Computed values

When C3Cl3N3 [C2/c] is calculated with r²SCAN50+SOC, the theoretical band gap Eg is 8.23 eV.

When Sc2NaAgTe4 [Ima2] is calculated with r2SCAN (remark: doubtful), the CBM effective mass is 0.64 m_0.

When Ga4B3As7 [R3m] (+2% biaxial strain in the (0001) plane, other dimensions held) is calculated with r2SCAN, the theoretical Eg (direct) is 0.292 eV.

We ran vdW-DF2 on HfRh6Sn [P4/mmm] and found that its theoretical band gap Eg is 0.00 eV.

When tellurium dioxide [P42/mbc] is calculated with Hartree-Fock, the optical absorption threshold at 10 per micron is 12.29 eV, the reflectance at 589 nm is 6.126 %, the index of refraction at 589 nm is 1.658, the k at 589 nm is 0.000, the index of refraction at 193 nm is 1.744 and the k at 193 nm is 0.000. Experiment gives TeO2 (P41212) a refractive index of 2.325 (mean index).

We ran PET-OMAD-S (machine-learned potential) on Ti3Pt4Bi4 [I-42m] and found that its volume per atom is 22.5 Å³ per atom.

We ran PBEsol on PuRh3 [Pm-3m] (+2.4% biaxial strain in the (111) plane) and found that its volume per atom is 15.6 Å³ per atom. Measurements on unstrained PuRh3 (Pm-3m) find a volume of 16.51 Å³/atom (diffraction).

When Yb4P2O [I4/mmm] is calculated with MACE-MPA-0 (machine-learned potential), the G_Hill is 50.52 GPa, the E_Hill is 126.5 GPa, the elastic tensor component C11 is 184.6 GPa, the elastic tensor component C12 is 42.16 GPa, the elastic tensor component C13 is 33.50 GPa and the elastic tensor component C33 is 177.7 GPa.

When BaNiO2 [Cmcm] (+2.4% biaxial strain in the (100) plane) is calculated with r2SCAN (remark: doubtful: two programs disagree under PBEsol), the E_strain is 9.518 meV atom⁻¹.

When ZrGe2Si3N8 [Cc] is calculated with GW (G₀W₀@PBEsol), the theoretical Eg (direct) is 4.409 eV.

We ran PBEsol on β-cristobalite silicon dioxide [I-42d] (+1.2% biaxial strain in the (100) plane) and found that its E_strain is 0.941 meV atom⁻¹ and its average in-plane normal stress (+ tensile, − compressive) is 1.111 GPa.

When BAlN2 [Pca21] is calculated with PBEsol, the direction-averaged hole mass mh (harmonic mean) is 0.658 m_0.